Simulation summary

Task: estimate the PET-OMAD-S (machine-learned potential) result for titanium(IV) oxide (Pna21) (uniaxially strained by -2% along [010]).
Answer: V/N 24.0 Å3/atom
In the lab, unstrained TiO2 (P42/mnm) shows a volume of 10.39 Å³/atom (diffraction).

Q: What does DFT-PBEsol give for Cd1 O3 Zn2 (Immm)?
A: The ΔEf is -1.21 eV/atom.

Task: estimate the hybrid DFT (HSE06) result for MgZrAuAg (F-43m).
Answer: ΔEf -0.39 eV/atom

Q: What does hybrid DFT (HSE06) give for Ni2 Si2 V1 (I4/mmm) (remark: without LO-TO splitting)?
A: The maximum zone-center phonon frequency (no LO-TO splitting) is 589 1/cm.

Q: What does DFT (r2SCAN) give for Nb1 Pt1 Si2 (P4/nmm)?
A: The V/N is 15.3 Å3/atom.

Task: estimate the DFT-PBEsol result for In3 P2 Sb1 (P3m1).
Answer: elastic constant C44 22.58 GPa, Poisson's ratio νH in the Hill approximation 0.304, Vickers hardness predicted by an empirical model 3.790 GPa, longitudinal sound velocity vl (polycrystalline) 4.157 km/s, vt (polycrystal) 2.204 km/s and Debye characteristic temperature from elastic data 240.7 K

Q: What does AM05 give for Cr2Ni3Pt3 (Fmmm) (remark: doubtful: it includes the strain energy of another functional's geometry)?
A: The ΔEf is -0.12 eV/atom.

Task: estimate the r2SCAN+D3(BJ)-ATM result for S3 Sc2 Se1 Zn1 (Cm).
Answer: average high-frequency dielectric constant 5.144 and long-wavelength refractive index n∞ averaged over polarisation directions 2.268

Task: estimate the M05-2X result for Cl4 Ga1 Se1 Ta1 (C2) (uniaxially strained by -1% along [100]).
Answer: calculated energy band gap 4.78 eV

Q: What does PET-OMat-S (machine-learned potential) give for Co2RuSn (Fm-3m) (remark: doubtful: the cell is unstable against strain in DFT)?
A: The elastic constant C11 is 163.3 GPa, the elastic constant C12 is 175.7 GPa and the elastic constant C44 is 90.56 GPa.

Task: estimate the BLYP result for ZrCo2As2 (I4/mmm).
Answer: V/N 15.8 Å3/atom

Task: estimate the r2SCAN+SOC result for BeCdPb2P4 (I-4) (remark: doubtful: the gap is so narrow that the bands may be crossed or inverted).
Answer: calculated energy band gap 0.10 eV

Q: What does hybrid DFT (HSE06) give for C3 N1 Nb4 (P4/mmm)?
A: The calculated energy band gap is 0.00 eV.

Task: estimate the DFT (r2SCAN) result for Ti2TaPd (P4/mmm).
Answer: phonon resistivity ρph perpendicular to c at room temperature 18.07 uOhm cm, c-axis electron-phonon resistivity at room temperature 41.45 uOhm cm, EPC constant λ 0.540 and mean free path le of conduction electrons at room temperature 4.114 nm

Task: estimate the r2SCAN+D3(BJ)-ATM result for RbLi2InCl6 (R-3).
Answer: harmonic mean of the directional hole effective masses 1.643 m_0

Q: What does PBEsol+SOC give for Ta4 Ti1 (R-3m) ((0001) in-plane biaxial strain of -2.4%)?
A: The density of electronic states g(E) within roughly 0.2 eV on either side of the Fermi level is 1.583 states/eV per atom.